Computed values

formula & space group & case & theory & theoretical electronic band gap [eV] & measured \\
\hline
Ba3WS6 & Fm-3m & at 6 GPa & DFT (PBEsol) & 0.00 & - \\
ordered Ga$_{0.5}$Al$_{0.5}$Sb & P3m1 & - & GW (G₀W₀@PBE) & 0.85 & - \\
BC$_{2}$As & Pmm2 & biaxial ε$_{∥}$ = +1%, (100) plane & r2SCAN meta-GGA & 0.00 & - \\
MgSnO2 & Amm2 & - & vdW-DF-C09 & 0.51 & - \\
YScGaN3 & P3m1 & - & optB88-vdW & 0.90 & - \\
zinc blende CuBr & - & - & HSE06 hybrid DFT & 2.22 & band gap 3.07 eV \\
SnO2 & C2221 & - & PBE0@PBE & 4.67 & SnO2 (rutile, P42/mnm): band gap 3.7 eV \\
B$_{3}$N$_{2}$As & P6$_{3}$/mmc & - & DFT-LDA & 0.20 & - \\